First-principles data

- ringwoodite (magnesium orthosilicate), +2.4% uniaxial strain along [001], other dimensions held: PBEsol mean distance to the nearest neighbour 1.792 Å, shortest distance from Si to its first shell of neighbours 1.681 Å, longest distance from Si to its first shell of neighbours 1.681 Å
- B2 RuGa (space group Pm-3m, #221): LDA volume 13.2 Å³/atom [experimental value: volume 13.64 Å³/atom (diffraction)]
- Pt6ZnSn (space group Fm-3m, #225): PET-OMAD-S (machine-learned potential) formation energy -0.37 eV/atom
- Cs2GeH6 (space group Fm-3m): SCAN (remark: doubtful: it includes the strain energy of another functional's geometry) formation energy -0.13 eV/atom
- BeHgS2 (space group P3m1, #156): LDA calculated smallest direct gap 0.769 eV
- NaInS2 (space group R-3m): PBEsol volume 20.7 Å³/atom [experimental value: volume 20.76 Å³/atom (diffraction)]
- Zr2Ag (space group I4/mmm): PBEsol resistivity times mean free path, ρλ (in the basal plane) 15.03 10⁻¹⁶ Ω m², resistivity times mean free path, ρλ (along c) 12.60 10⁻¹⁶ Ω m²
- B2NP (space group P-4m2, #115), +4.5% uniaxial strain along [001]: PBEsol elastic constant C33 492.7 GPa, elastic constant C44 222.8 GPa, energy relative to the unstrained cell 24.39 meV/atom, uniaxial stress, positive in tension 20.47 GPa, Poisson's ratio (Hill average) 0.130, longitudinal speed of sound in a polycrystal 12.36 km/s
- barium trisulfide (space group P-42_1m, #113): PET-OMat-S (machine-learned potential) volume 25.8 Å³/atom [experimental value: BaS3 (P21212): volume 24.16 Å³/atom (diffraction)]
- LaAuSn (space group P6_3mc, #186): r2SCAN formation energy -0.96 eV/atom
- AuCu3-type YIn3 (space group Pm-3m), +1% biaxial strain in the (001) plane: r2SCAN (remark: without LO-TO splitting) highest zone-center phonon 162 cm-1
- ordered AlP0.75As0.25 (space group P-4m2, #115): PET-MAD-S 1.6 (machine-learned potential) (remark: without LO-TO splitting) highest zone-center phonon 469 cm-1
- calcium nitride chloride (space group R-3m, #166): PBEsol volume 18.5 Å³/atom
- sodium azide (space group R-3m, #166), at 3 GPa: PET-OMat-S (machine-learned potential) lowest optical phonon at the zone centre (negative if imaginary) 141.0 cm⁻¹
- Li2RhGa (space group F-43m, #216): SCAN density of states within about 0.2 eV of the Fermi level 0.307 states/eV per atom, mean Fermi velocity 8.317 10⁵ m/s
- LaGa2 (space group P6/mmm, #191): PBEsol formation energy -0.72 eV/atom [experimental value: formation enthalpy -207.6 kJ/mol, or -0.7172 eV/atom (298 K, direct synthesis calorimetry)]
- Sc2InN3 (space group I4/mmm, #139): PBEsol bulk modulus 200 GPa
- Al2BP3 (space group P3m1), -1.6% biaxial strain in the (0001) plane: PET-OMat-S (machine-learned potential) volume 17.4 Å³/atom
- rubidium chloride (space group Pm-3m, #221), on the lattice of CsCl: GW (G0W0@PBE) calculated smallest direct gap 7.396 eV [experimental value: unstrained RbCl (Fm-3m): band gap 8.5 eV]
- wurtzite zinc sulphide (space group P6_3mc, #186): PBEsol lowest optical phonon at the zone centre (negative if imaginary) 68.76 cm⁻¹, mean lattice thermal conductivity at 300 K 42.08 W/(m K), lattice thermal conductivity across the c axis at 300 K 41.88 W/(m K), lattice thermal conductivity along the c axis at 300 K 42.49 W/(m K), mean lattice thermal conductivity at 300 K with a single isotope of each element 48.08 W/(m K) [experimental value: ZnS (F-43m): thermal conductivity 27.2 W/(m K) (298 K, multispectral-grade CVD); ZnS (wurtzite, P63mc): thermal conductivity 27 W/(m K) (in the basal plane); ZnS (zincblende, F-43m): thermal conductivity 26.4 W/(m K) (273 K, natural mineral)]
- ZrSiC2 (space group P3m1, #156): PBEsol bulk modulus 165 GPa
- ScAl2GaN4 (space group R-3m): PBEsol electron effective mass 0.46 m_e
- B3PAsSb (space group Imm2, #44): PET-OMAD-S (machine-learned potential) volume 14.2 Å³/atom
- YBi2O4F (space group P4/mmm): PBE electron effective mass 0.26 m_e